crystal  space group  case  experimental value  method  result
RbSnAs  P3m1  -  -  PET-OMat-S+D3(BJ) (machine-learned potential)  lowest zone-center optical phonon frequency (negative if imaginary) 68.34 cm-1
ordered Hg0.2Cd0.8S0.2Te0.8  R3m  biaxially strained by -0.8% in the (0001) plane  -  MACE-MPA-0 (machine-learned potential)  lowest zone-center optical phonon frequency (negative if imaginary) 18.90 cm-1
AgCdAsS4  I-4  -  -  MACE-MPA-0 (machine-learned potential)  lowest zone-center optical phonon frequency (negative if imaginary) 40.62 cm-1
Li3Sc3Ag3Al2Ga  Imm2  +1% biaxial strain in the (001) plane  -  r²SCAN  lowest zone-center optical phonon frequency (negative if imaginary) 66.58 cm-1
orthorhombic mercury oxide  -  -  -  HSE06+D3  lowest zone-center optical phonon frequency (negative if imaginary) 36.52 cm-1
tetragonal diplatinum silicide  -  -  Pt2Si (I4/mmm): resistivity 35.2 μΩ cm (film, 295 K, four-point probe)  GGA-PBEsol  lowest zone-center optical phonon frequency (negative if imaginary) 137.1 cm-1; ρ_ph(300 K) in the ab plane 4.736 μΩ cm; e-ph resistivity at 300 K (I ∥ c) 3.369 μΩ cm; λ 0.260; electron mean free path at 300 K 35.80 nm
Cs2KCo3Se6  C2/m  -  -  r²SCAN  lowest zone-center optical phonon frequency (negative if imaginary) 51.67 cm-1
Mg5TiSn2  C222  same cell size and shape as Mg5TiAl2  -  GGA-PBEsol  lowest zone-center optical phonon frequency (negative if imaginary) 83.58 cm-1